When ordered AlP0.25As0.75 in R3m (+1.5% biaxial strain in the (0001) plane) is calculated with PBE0 (remark: doubtful: the k-mesh, or the interpolation on it, may be too coarse), the calculated lowest direct band-gap energy E_dir is 3.204 eV.
When Sm3MnAlS7 in P63 is calculated with DFT (PBE), the E_form is -1.9 eV atom⁻¹.
We ran DFT (PBE) on monoclinic hafnium dioxide and found that its harmonic average of the effective mass of holes over crystal directions is 2.381 m₀.
When InGaPAs in P3m1 (-2% uniaxial strain along [0001]) is calculated with PET-MAD-S 1.6 (machine-learned potential), the cell volume per atom is 24 Å^3/atom.
When Na6SiWO8 in P2 is calculated with r2SCAN0, the calculated lowest direct band-gap energy E_dir is 5.573 eV.
When ZrBr4 (zirconium(IV) bromide) in P2/c (+3% biaxial strain in the (001) plane) is calculated with r2SCAN+D3(BJ) (remark: doubtful), the harmonic average of the effective mass of holes over crystal directions is 1.684 m₀.
When La2Se3 (lanthanum sesquiselenide) in R-3m is calculated with LDA (VWN), the calculated lowest direct band-gap energy E_dir is 1.991 eV. Measurements on La2Se3 (I-43d) find a band gap of 2.3 eV.
When BaCaHf2O6 in I4mm is calculated with DFT (r2SCAN) (remark: doubtful), the harmonic average of the effective mass of holes over crystal directions is 1.497 m₀.
When SrPd2As2 in I4/mmm (at 8 GPa) is calculated with DFT (r2SCAN), the cell volume per atom is 19 Å^3/atom.
We ran r2SCAN+D3(BJ) on GaAgSSe in R3m and found that its average DOS within approximately ±0.2 eV of the Fermi level is 0.813 states/eV per atom and its average Fermi velocity is 3.591 10⁵ m/s.
We ran DFT (PBE) on BiLi2SbO6 in P4/m (at 6 GPa) and found that its calculated band-gap energy is 0.2 eV.
When Zn2CdMgO4 in P3m1 is calculated with DFT (PBE), the cell volume per atom is 13 Å^3/atom.
We ran LAK on MoZrC2 in R-3m (-2.4% uniaxial strain along [0001]) and found that its average DOS within approximately ±0.2 eV of the Fermi level is 0.313 states/eV per atom and its average Fermi velocity is 5.193 10⁵ m/s.
When Sc4Ti3O12 in R-3 is calculated with DFT (PBE), the lowest zone-center optical phonon frequency (negative if imaginary) is 89.09 cm^-1.
When rutile VO2 in P42/mnm is calculated with PET-OMat-S (machine-learned potential) (remark: doubtful: it relaxed to a cell whose proportions differ from the given one's by over 8%), the cell volume per atom is 10 Å^3/atom. In experiments on it, the volume is 9.77 Å³/atom (diffraction).
We ran MEAM (force field) on MnFe2Ni3 in C2/m (-3% uniaxial strain along [100]) and found that its cell volume per atom is 11 Å^3/atom.